First-principles data

YMnRuGe2 (I-4m2, No. 119) by MS-PBEl -> magnetization M 0.55 μB/atom
CrIr2Sn (Fm-3m, No. 225) by DFT (r2SCAN) (remark: without LO-TO splitting) -> highest phonon wavenumber at q = 0 (without LO–TO splitting) 222 1/cm
PuIn3 (P4/mmm, No. 123), (001) biaxial strain, ε = +0.8% by DFT (r2SCAN) (remark: not the ground state) -> magnetization M 0.00 μB/atom
V3W2C2N3 (R3m, No. 160) by DFT (r2SCAN) (remark: doubtful: the average over energy may be far from the value at the Fermi level itself, and can even change the other way) -> density of states within about 0.2 eV of the Fermi energy 0.595 states/eV per atom
AgAlO2 (Pna21), +0.5% biaxial strain in the (001) plane by DFT (r2SCAN) -> a-axis lattice constant 5.419 angstrom, unit-cell parameter b 7.003 angstrom, c lattice constant 5.391 angstrom, ρ 5.417 g cm⁻³, mean distance to the closest neighbouring atom 1.907 angstrom, minimum distance from O to its nearest neighbors 1.755 angstrom [measured: AgAlO2 (Pna21): a = 5.431, b = 6.98, c = 5.375 Å (diffraction, on the paper's own axes)]
SnGe4Si7 (P3m1, No. 156), (0001) biaxial strain, ε = +3% by DFT (r2SCAN) -> (0001) out-of-plane strain -1.051 %
Co2PdPtNi5 (P-1, No. 2), ordering with P-1 symmetry, 100% of pairs unlike by EAM (force field) -> isotropic shear modulus μ (Hill approximation) 63.81 GPa, isotropic Young's modulus in the Voigt–Reuss–Hill (VRH) scheme 171.9 GPa, ω_max(Γ) of the simulation cell 293.4 1/cm, ΔE relative to the Cm configuration -0.662 meV atom⁻¹, Voigt-Reuss-Hill Poisson ratio ν_VRH 0.347, aggregate compressional wave velocity VP 4.923 km s⁻¹
CAl4Cl6O (R3m, No. 160) by MS1 (remark: doubtful) -> directionally averaged hole effective mass (harmonic mean) 1.502 mₑ
C6H3I3 (P212121), at 4.5 GPa by HSE06+D3 -> calculated band gap Eg 3.62 eV
indium mononitride (P42/mnm, No. 136) by GFN1-xTB (tight binding) -> atomic volume 18.4 A^3/atom [measured: InN (P63mc): volume = 15.39 Å³/atom (diffraction)]
CuMoFe2Pt4 (P4/mmm, No. 123), (001) biaxial strain, ε = +1.5% by TM -> density of states within about 0.2 eV of the Fermi energy 0.618 states/eV per atom, spin polarization P close to the Fermi level -18.86 %, largest single-site spin moment (m_max) 3.014 Bohr magnetons
C8H6N2O2Te4 (P-1, No. 2), (010) biaxial strain, ε = -3% by r2SCAN+D3(BJ) -> atomic volume 14.0 A^3/atom